Within GGA-PBEsol, PtSnSb (P2/m) is found to have a volume of 23 Å³ per atom.
Within r²SCAN, Y₃Zr₂N₄ (P-3m1) is found to have a volume of 15 Å³ per atom.
Within r²SCAN, Al₁₁O₁₅N (P1) is found to have a volume of 9 Å³ per atom.
Y₅W₂O₁₂ (C2/m) was studied in r²SCAN+U+rVV10, where its volume equals 13 Å³ per atom.
Within r²SCAN, ScTa₅C₅ (C2/m) is found to have a volume of 12 Å³ per atom.
HgCd₄S₅ (R3m) was studied in HSE, where its volume equals 26 Å³ per atom.
Within r²SCAN, Bi₇FeGa₁₆S₃₂ (I4) is found to have a volume of 25 Å³ per atom.
Within r²SCAN+rVV10, C₆O₂F₄ (P2₁/c) is found to have a volume of 11 Å³ per atom. In the lab, C6O2F4 (P21/c) shows a volume of 12.27 Å³/atom (100 K, diffraction).